Calculated properties

Ti2LaKO6 [Amm2] by MACE-MPA-0 (machine-learned potential) => V/N 12.3 Å³/atom
SnGeO4 [Pnc2] by PBEsol => V/N 10.6 Å³/atom
CaAl2Ge2 [P-3m1] by PBE => V/N 22.1 Å³/atom; vs observed: volume 21.68 Å³/atom (293 K, diffraction)
Al3Ru2Ti3 [Pmm2], -1.6% [100] uniaxial strain by PET-OMat-S (machine-learned potential) => V/N 15.0 Å³/atom